Simulation summary

With DFT-LDA, we obtain for Zn5RuSc in No. 123 a DOS within ~0.2 eV of E_F of 0.605 states/eV per atom.
With HSE06+D3, we obtain for Mo2WS2Se4 in No. 8 (-3.6% (001) biaxial strain) a V/N of 18 Å^3/atom.
Calculations on InTiSc2 in No. 123 (at the lattice parameters of Sc2ZrIn) with HSE06 hybrid DFT yield a DOS within ~0.2 eV of E_F of 0.842 states/eV per atom, an average Fermi velocity of 3.774 10⁵ m/s, a Voigt–Reuss–Hill shear modulus of 33.46 GPa, a Young's modulus (Voigt–Reuss–Hill average) of 84.23 GPa, an elastic constant C11 of 115.7 GPa and an elastic constant C12 of 6.11 GPa.
With DFT-LDA, we obtain for AlCuSiO4 in No. 82 (remark: doubtful: it includes the strain energy of another functional's geometry) an enthalpy of formation of -2.6 eV atom⁻¹.
Calculations on Sc2MnTeO8 in Cmmm (spins alternating (110) planes) with TPSSh yield a magnetization M of 0.0 μB/atom.
Calculations on ZnCd3Se2Te2 in No. 160 with DFT (PBEsol) yield an enthalpy of formation of -0.5 eV atom⁻¹.
Calculations on C2H12Ga2N2 in P21/c (at 2 GPa) with HSE06+BSE yield a binding energy of the lowest zero-momentum exciton of 1.001 eV, an E_X (lowest bright state) of 5.072 eV and a BSE refractive index at 589 nm of 1.902.
With DFT (PBEsol), we obtain for In3AgSb3 in No. 42 (at the lattice parameters of CuIn3Sb3) an average nearest-neighbour interatomic distance of 3.066 Å and an average nearest-neighbor distance at the 12-coordinate Ag site of 3.028 Å.
With r2SCAN meta-GGA, we obtain for NiAs-type NbS in P63/mmc (+3% uniaxial strain along [1-100], other dimensions held) a DOS within ~0.2 eV of E_F of 0.666 states/eV per atom, an average Fermi velocity of 5.322 10⁵ m/s, an E_strain of 10.87 meV per atom and a tension-positive uniaxial stress of 7.215 GPa.
Calculations on Ga2CuMn in No. 123 with PBEsol+DMFT yield a calculated bandgap of 0.0 eV.
With rVV10, we obtain for SnHfSSe3 in Pm a calculated bandgap of 0.0 eV.
Calculations on SbGa2NAs2 in No. 44 with HSE06 hybrid DFT yield a DOS within ~0.2 eV of E_F of 0.216 states/eV per atom.
Calculations on VNO5 in No. 129 with r²SCAN+D3(BJ) yield a CBM effective mass of 1.90 m0.
With evGW0@PBEsol, we obtain for Sn2Al2AgLiSe8 in No. 44 (under uniaxial strain of +1.5% in the [001] direction) a strong-absorption onset (α = 10 μm⁻¹) of 2.727 eV, a reflectance (589 nm) of 24.39 %, a refractive index at 589 nm of 2.901, an Im(ñ) at 589 nm of 0.359, a refractive index at 193 nm of 2.124 and an Im(ñ) at 193 nm of 2.304.
Calculations on Au7PtTi in No. 44 with r2SCAN meta-GGA yield a DOS within ~0.2 eV of E_F of 0.582 states/eV per atom.
With vdW-DF3-opt2, we obtain for Xe in No. 194 a CBM effective mass of 0.37 m0.
With PET-OMat-S (machine-learned potential), we obtain for CrNb2TaN4 in No. 160 (remark: without LO-TO splitting) a top zone-centre optical mode of 613 cm⁻¹.
Calculations on Al5Ag4Ni in No. 156 (-2% (0001) biaxial strain) with r2SCAN meta-GGA yield a strain perpendicular to the (0001) plane of 1.954 %.
With HISS, we obtain for RuCu4Ag4 in I4/mmm a calculated bandgap of 0.0 eV.
Calculations on CoFe7 in No. 225 with HSE06 hybrid DFT yield a V/N of 13 Å^3/atom.
Calculations on C4H10N2O2 in No. 62 (+1.6% (100) biaxial strain) with HSE06+D3 yield a CBM effective mass of 2.21 m0.
With DFT-LDA, we obtain for Na2InBiI6 in R3 (-0.5% biaxial strain in the (0001) plane) a directionally averaged hole effective mass (harmonic mean) of 0.489 m0.
Calculations on Y3Li2NaS6 in No. 12 with DFT (PBEsol) (remark: without LO-TO splitting) yield a top zone-centre optical mode of 290 cm⁻¹.
With DFT (PBEsol), we obtain for beta-W (under uniaxial strain of -2% in the [111] direction) a V/N of 16 Å^3/atom. As measured, unstrained W (Pm-3n) has a volume of 16.42 Å³/atom (diffraction).